Within r²SCAN+rVV10, ScGeTe3 (P21/m) is found to have a modulus of elasticity in shear of 10 GPa and an elastic modulus of 28 GPa.

Within r²SCAN+rVV10, CsGe2Ni3Si2 (R-3m) is found to have a net magnetization of 0.00 μ_B/atom.

BiPS4 (Ibca) was studied in r²SCAN+rVV10, where its E_f equals -0.39 eV atom⁻¹.

Al2BaCu3 (131) (Cmmm) was studied in r2SCAN (remark: perhaps lowered by a distortion), where its γ_surf equals 0.82 J m⁻².

Nb2SiTe4 (P21/c) was studied in r2SCAN, where its bulk modulus equals 28 GPa.

Within r2SCAN, BeS (P42/mnm) is found to have a volumetric mass density of 2.25 g/cm^3 and an energy of cohesion of 4.53 eV atom⁻¹. Experiment gives BeS (F-43m) a cohesive energy of 4.34 eV per atom (four-coordinate structure). Experiment gives BeS (cubic, F-43m) a density of 2.36 g/cm³ (298 K).

Within HSE06+D3, chalcopyrite-type GeP2Zn is found to have an atomic volume of 19.4 A^3/atom. In the lab, it shows a volume of 20.05 Å³/atom (diffraction).

Within r²SCAN+U, Sr3MnFeO6 (Cmcm) is found to have a net magnetization of 0.00 μ_B/atom.

antiperovskite CdNNi3 was studied in r2SCAN, where its bulk modulus equals 203 GPa.

Within r2SCAN, Cu11Se6 (P-1) is found to have an atomic volume of 18.2 A^3/atom.

Within PBE0, Ba7Ca8LiO32 (P1) is found to have a calculated bandgap of 2.68 eV.

Within r2SCAN, the (100) surface of ZrIrSi (Pnma) is found to have a γ_surf of 2.40 J m⁻².